At the r2SCAN meta-GGA level, an ordered Al0.75In0.25N(010) slab (space group Cm) (8.0-Å-thick slab) shows an ionization potential of 5.54 eV.
According to rSCAN, a B1 PbS(110) slab (8.5-Å-thick slab) has an ionization potential of 4.92 eV. Experimentally, PbS (Fm-3m) has an ionisation energy of 5 eV (photoemission threshold).
At the r2SCAN meta-GGA level, the (11-20) surface of Ga2AsSb (space group R3m) (6.3 Å film) shows an ionization potential of 4.98 eV.
According to DFT-LDA, a SrCaSi(100) slab (space group Pnma) (8.1-Å-thick slab) has an ionization potential of 2.37 eV.
According to DFT (PBE), the (10-10) surface of Ge3Si (space group P63mc) (10.4 Å film, hydrogen-capped) has an ionization potential of 4.45 eV.
According to HSE06@PBE, a two-dimensional (2D) nanosheet of WS2 (space group P63/mmc) (layer count 1) has an ionization potential of 5.87 eV. As measured, WS2 (R3m) has an ionisation energy of 5.74 eV (film, 1 layer).
At the DFT (PBEsol) level, an ordered In0.8Ga0.2As0.8Sb0.2(11-20) slab (space group R3m) (8.6-Å-thick slab) shows an ionization potential of 4.84 eV.
At the DFT (PBE) level, a Ge(101) slab (space group I4/mmm) (10.3-Å-thick slab passivated with hydrogen) shows an ionization potential of 4.33 eV.
According to DFT-LDA, an ordered Ga0.2Al0.8P(100) slab (space group Imm2) (5.8-Å-thick slab) has an ionization potential of 5.66 eV.
At the DFT (PBE) level, an Al3N2As(100) slab (space group Imm2) (6.6-Å-thick slab) shows an ionization potential of 5.30 eV.
At the r2SCAN meta-GGA level, a GaScO3(100) slab (space group C2/m) (12.7-Å-thick slab) shows an ionization potential of 6.81 eV.
At the DFT (PBE) level, an Al2O3(11-20) slab (space group R-3) (9.6-Å-thick slab) shows an ionization potential of 7.29 eV.
According to r2SCAN+D3(BJ), a two-dimensional (2D) nanosheet of ordered WS0.5Se1.5 (space group Pmc21) (layer count 1) (remark: doubtful) has an ionization potential of 5.59 eV.
At the DFT (PBE) level, a two-dimensional (2D) nanosheet of Bi2Sb4Se6Te3 shows an ionization potential of 5.59 eV.
According to r2SCAN+D3(BJ), a two-dimensional (2D) nanosheet of Sb2Se2Te (space group R3m) (2-layer) (remark: doubtful) has an ionization potential of 4.60 eV.
At the PBE+D3(BJ) level, a two-dimensional (2D) nanosheet of ordered Sb2Se1.5Te1.5 (space group C2/m) (2-layer) shows an ionization potential of 4.87 eV.
At the DFT (PBE) level, an ordered ZnS0.6Te0.4(100) slab (space group C2) (4.5-Å-thick slab) shows an ionization potential of 5.72 eV.
According to HSE06@PBE, a Si2GeN4(010) slab (space group P21/m) (7.4-Å-thick slab) has an ionization potential of 6.71 eV.
At the r2SCAN+D3(BJ) level, an ordered Cd0.5Hg0.5S0.5Te0.5(11-20) slab (space group P3m1) (8.7-Å-thick slab) shows an ionization potential of 5.70 eV.
At the WC level, a two-dimensional (2D) nanosheet of AlNbAs2Br2 (space group Pm) (2-layer) (remark: doubtful) shows an ionization potential of 5.38 eV.
At the DFT (PBEsol) level, a (110) slab of hawleyite (CdS) (10.3-Å-thick slab) shows an ionization potential of 5.95 eV. Measurements on CdS (phase not stated) find an ionisation energy of 6.7 eV (single crystal, (110) face, 1x1 surface).
At the DFT (PBEsol) level, a two-dimensional (2D) nanosheet of TiPBr (remark: doubtful) shows an ionization potential of 5.25 eV.
According to TPSS, a two-dimensional (2D) nanosheet of gamma-InSe (2-layer) has an ionization potential of 5.69 eV.
According to HSE06 hybrid DFT, a two-dimensional (2D) nanosheet of Ga3Te2Se has an ionization potential of 5.61 eV.